Computed values

Compound	Space group	Case	Theory	Result	experimental value
Ba$_3$CaTi$_4$O$_{10}$	I4/mmm	-	r²SCAN	bulk modulus 133 GPa	-
PbSnGePAs	P1	-	LDA	energy of formation 0.1 eV/atom	-
CaMgAu$_2$Si$_2$	P$\bar{3}$m1	-	PBEsol	volume 19 Å³/atom	-
zinc telluride	P6$_4$22	-3.6% biaxial strain in (11$\bar{2}$0), no Poisson relaxation	r²SCAN	mean electron mass 0.24 m_e	unstrained ZnTe (F-43m): electron mass 0.13 m_e
BeCN$_2$	I$\bar{4}$2d	(001)-plane biaxial strain: -0.75%	PBEsol	hole mass (harmonic mean over directions) 1.591 m_e; energy relative to the unstrained cell 0.488 meV/atom; mean in-plane stress, positive in tension -0.886 GPa	-
Sr2OsZnO6	C2/m	-	r²SCAN	calculated band gap 0.0 eV	-
In$_4$Ga$_2$AlAs$_7$	C2	(001)-plane biaxial strain: -1.6%	MACE-MPA-0 (machine-learned potential)	volume 27 Å³/atom	-
BiNi$_2$GaO$_6$	R3	(11$\bar{2}$0)-plane biaxial strain: -1.2%	HSEsol	calculated band gap 1.1 eV	-